DFT results

crystal; symmetry; case; theory; atomic volume [A^3/atom]; experiment
monoclinic WO3; P21/c; -; PBEsol; 13.7; volume 13.22 Å³/atom (diffraction)
ordered ZrSi1.25Ge0.75; #8; -; r2SCAN; 17.3; -
Zn5CdMgO7; #160; at 2.5 GPa; PBEsol; 12.2; -
MoTaN2; #25; -; PBEsol; 10.3; -
LuHOSe; #11; -; PBEsol; 15.5; -
Ga5AlN3As3; P3m1; -1.2% biaxial strain in the (0001) plane; PBEsol; 16.2; -
Li2O; #62; -; SevenNet-l3i5+D3(BJ) (machine-learned potential); 7.2; Li2O (Fm-3m): volume 8.18 Å³/atom (diffraction)
TaPd6Zn; P4/mmm; at 9 GPa; r2SCAN+SOC; 14.3; -
In2CuAg2Ni; #156; -; MACE-MPA-0 (machine-learned potential); 17.0; -
Au2SnH8; #2; +1.6% uniaxial strain along [100]; r2SCAN+D3(BJ); 11.3; -
beta-As2Te3; -; +1.5% biaxial strain in the (0001) plane; r2SCAN+D3(BJ); 28.3; unstrained As2Te3 (C2/m): volume 28.47 Å³/atom (diffraction)
Na2BaMnP2O8; P-3m1; -; HSE06; 12.8; -